DFT results

LDA gives ordered Mg0.125Cd0.125Zn0.75O (Cm) a calculated widest gap near the Fermi level of 0.720 eV and a calculated gap between filled and empty levels of 0.720 eV.
GGA-PBE predicts that a neutral vacancy on the cadmium sublattice (V_{Cd}) in CdHgZnTe3 (Imm2) (supercell of 30 atoms) has a mean outward shift of the defect site's first shell of neighbours of -0.253 Å and a largest shift of a host atom of 0.323 Å.
PET-OMat-S (machine-learned potential) predicts that a (110)-oriented half-Heusler MgNiBi surface (slab thickness = 11.1 Å) has a surface energy of 0.79 J/m2.
r²SCAN gives a neutral vacancy on the nitrogen sublattice (V_{N}) (site 2 of 3) in Zr2Ti2CN3 (R3m) (32-atom supercell, elemental reference states) a defect formation energy of 3.35 eV.
GGA-PBE predicts that a (110) surface slab of mercury telluride (HgTe) (approximately 7 Å thick) has an ionization energy of 4.95 eV.
r²SCAN gives the neutral vacancy (V_{Pd}) in palladium (Pd) (supercell of 27 atoms) (remark: doubtful) a density of states within about 0.4 eV of the Fermi level of 1.514 states/eV per atom.
PBEsol+D3 predicts that a (110)-oriented antifluorite lithium oxide surface (slab thickness = 13.1 Å) (remark: doubtful: it includes the strain energy of another functional's geometry) has a surface energy of 1.38 J/m2.
When MnSi (P213) is measured, the ordered moment is 0.4 μB (cubic B20, for Mn, helimagnetic ordered state). r2SCAN+rVV10 predicts that B20 manganese monosilicide (P213) has a density of states within about 0.2 eV of the Fermi level of 0.425 states/eV per atom, a spin polarisation near the Fermi level of 6.23 % and a largest spin moment on one atom of 2.154 μB.
GGA-PBEsol gives a (100)-oriented Y2AlSi2 surface (Immm) (slab thickness = 10.2 Å) a density of states within about 0.2 eV of the Fermi level of 0.628 states/eV per atom.
rev-vdW-DF2 gives a neutral tellurium antisite on the molybdenum site (Te_{Mo}) in MoNbTe4 (P-6m2) (supercell of 24 atoms) (remark: doubtful) a density of states within about 0.4 eV of the Fermi level of 0.700 states/eV per atom.
SevenNet-0 (machine-learned potential) gives a neutral Al vacancy in Co2Al (P-3m1) (36-atom cell, Al-rich) a defect formation energy of 3.16 eV.
GGA-PBEsol predicts that a neutral Mn vacancy in Sr2MnO4 (I4/mmm) (28-atom cell, from the pure elements) has a defect formation energy of 8.54 eV.
Measurements on GaP (phase not stated) find a band gap of 2.25 eV (298 K, from conductivity slope or optical absorption edge, not stated which). LDA gives GaP (R-3m) a calculated widest gap near the Fermi level of 0.765 eV and a calculated gap between filled and empty levels of 0.765 eV.
r²SCAN gives a (010)-oriented YSc3InN5 surface (Imm2) (slab thickness = 9.2 Å) (remark: doubtful: it includes the strain energy of another functional's geometry) a surface energy of 1.12 J/m2.
Measurements on In0.5Ga0.5N (alloy, wurtzite, P63mc) find a band gap of 1.75 eV (film, 295 K, optical absorption). GGA-PBEsol predicts that a (11-20)-oriented ordered In0.5Ga0.5N surface (P3m1) (slab thickness = 10.1 Å) has a calculated band gap of 0.74 eV.
GGA-PBEsol gives a neutral vacancy on the tin sublattice (V_{Sn}) in ordered SnS0.5Se0.5 (R-3m) (28-atom supercell, elemental reference states) (remark: doubtful) a defect formation energy of 0.88 eV.
LDA predicts that a (001)-oriented Co4Cu surface (Immm) (slab thickness = 18.2 Å) has a net moment of 1.28 μB/atom.
GGA-PBE gives a (10-10)-oriented 2H-Si0.5Ge0.5 surface (10.1 Å slab, dangling bonds saturated with H) an electron affinity of 3.58 eV.
GGA-PBE gives a (11-20)-oriented CdSnTe2 surface (R-3m) (slab thickness = 8.9 Å) a calculated smallest direct gap of 0.938 eV.
Experiment gives TlPbI3 (Cmcm) a volume of 40.81 Å³/atom (diffraction). r²SCAN gives thallium lead iodide (TlPbI3) (Cmcm) a volume of 42.3 Å³/atom.
GGA-PBEsol predicts that a (11-20)-oriented ordered Cd0.5Hg0.5Se surface (P3m1) (slab thickness = 6.5 Å) has an ionization energy of 5.67 eV.
revPBE gives a (11-20) slab of dinickel germanide (Ni2Ge) (P63/mmc) (slab thickness = 4.0 Å) a density of states within about 0.2 eV of the Fermi level of 1.177 states/eV per atom.
GGA-PBE gives InGaAlP3 (P3m1) a calculated smallest direct gap of 1.202 eV.
LDA gives a (110)-oriented VPtSi surface (F-43m) (slab thickness = 10.2 Å) a net moment of 0.15 μB/atom.